Calculated properties

RhSi [P21/c] by DFT-PBE => unit cell dimension a 4.607 Å, length of lattice vector b 4.596 Å, unit-cell edge length c 5.612 Å, D_calc 8.094 g/cc, mean nearest-neighbour (NN) spacing 2.421 Å, conventional-cell β 115.2 degrees; vs experiment: a = 4.589, b = 4.573, c = 5.524 Å (powder, on the paper's own axes); RhSi (cubic, P213): density 8.513 g/cm³